Computed values

Compound & Method & Formation energy from the elements [eV/atom] & measured \\
\hline
ferroelectric lithium tantalate & B3LYP & -3.00 & formation enthalpy -1416 kJ/mol (rhombohedral, powder, 298 K, oxide melt solution calorimetry with thermochemical cycle) \\